First-principles data

rVV10 predicts that CdCl2-type cobalt(II) chloride (space group R-3m) (under uniaxial strain of -0.8% in the [11-20] direction) (remark: without LO-TO splitting) has a highest zone-center phonon of 249 cm⁻¹. vdW-DF-C09 gives TaTe4 (tantalum tetratelluride) (space group P4/mcc) a formation energy of -0.22 eV per atom. PET-OMat-S (machine-learned potential) predicts that CoPtCuNi (space group P4mm) has a volume of 12.4 Å³ per atom. revTPSS gives V2WMoTe8 (space group P3m1) (-0.5% biaxial strain parallel to (0001)) a magnetic moment of 0.15 μB per atom. DFT-PBEsol predicts that SrZnF4 (space group Cmc2_1) has an electron effective mass of 0.53 electron masses. GFN1-xTB (tight binding) predicts that Ga2AlAs3 (space group P3m1) ((0001)-plane biaxial strain: +2.4%, cell clamped out of plane) has a lowest optical phonon at the zone centre (negative if imaginary) of 45.89 cm⁻¹. DFT (r2SCAN) gives CaMg4Y (space group P-6m2) (-0.8% biaxial strain parallel to (0001)) (remark: doubtful: it includes the strain energy of another functional's geometry) an energy relative to the unstrained cell of 2.511 meV/atom. PW91 predicts that Hf2ZrTiO8 (space group Cmm2) (under uniaxial strain of -3% in the [100] direction) has a calculated smallest direct gap of 2.547 eV. HSE06@PBE predicts that WSSe (space group Cm) (+3% uniaxial strain along [010]) has a calculated smallest direct gap of 1.958 eV. Measurements on WSSe (alloy, P63/mmc) find an optical gap of 1.77 eV (1 layer, micro-photoluminescence peak). DFT-PBEsol gives Cs2NaAlF6 (space group Fm-3m) a calculated smallest direct gap of 6.952 eV. LAK predicts that SnSi4C5 (space group R3m) has a calculated smallest direct gap of 3.211 eV. r²SCAN+rVV10 gives anatase titanium dioxide (-2% biaxial strain parallel to (110)) a calculated band gap of 2.38 eV. Measurements on unstrained TiO2 (anatase, I41/amd) find a band gap of 3.2 eV (bulk). DFT-PBEsol gives CeTi2Ga2Sb (space group P4mm) (remark: doubtful: it includes the strain energy of another functional's geometry) a formation energy of -0.27 eV per atom. DFT-PBEsol predicts that Cd3Pb5O8 (space group Imm2) has a lattice constant a of 5.837 Å, a lattice constant b of 5.886 Å, a lattice constant c of 17.95 Å, a density of 8.086 g/cm³ and a mean distance to the nearest neighbour of 2.248 Å. DFT (r2SCAN) predicts that Ti2CO2 (space group I-4m2) (under uniaxial strain of +3% in the [100] direction) has an energy relative to the unstrained cell of 6.393 meV/atom and a uniaxial stress, positive in tension of 5.173 GPa. DFT (r2SCAN) gives SrCa2MgSn2 (space group Pmn21) (remark: doubtful: the gap is so narrow that the bands may be crossed or inverted) a calculated smallest direct gap of 0.373 eV. DFT (LDA) predicts that InGa3Te2Se2 (space group P3m1) (remark: doubtful) has a shear modulus (Hill average) of 17.24 GPa, a Young's modulus (Hill average) of 43.35 GPa, an elastic constant C11 of 79.89 GPa, an elastic constant C12 of 24.22 GPa, an elastic constant C13 of 14.06 GPa and an elastic constant C33 of 32.46 GPa. DFT-PBEsol predicts that NaSn3 (space group Pm-3m) (under uniaxial strain of +2.4% in the [001] direction) has a density of states within about 0.2 eV of the Fermi level of 0.434 states/eV per atom and a uniaxial stress, positive in tension of 0.535 GPa. PBEsol+D3(BJ) predicts that CdInGaTe4 (space group P222) has a calculated smallest direct gap of 0.579 eV. DFT-PBE gives SnGeSi4O12 (space group C2) an electron effective mass of 0.66 electron masses. DFT-PBE predicts that Ta3W4Ag (space group Pm) (P = 15 GPa) has a longest distance from Ta to its first shell of neighbours of 3.204 Å and a change in volume of -5.599 %. DFT-PBE gives CsNaO8I2 (space group R-3m) a calculated band gap of 2.44 eV. DFT-PBE predicts that ordered GaP0.875Sb0.125 (space group Cm) (uniaxial ε_[010] = +4.5%, ε⊥ = 0) has a mean distance to the nearest neighbour of 2.417 Å, a shortest distance from P to its first shell of neighbours of 2.357 Å and a longest distance from P to its first shell of neighbours of 2.479 Å. PBE+D3(BJ) predicts that Sn3SiO8 (space group Cmmm) (remark: doubtful: it includes the strain energy of another functional's geometry) has a formation energy of -1.72 eV per atom.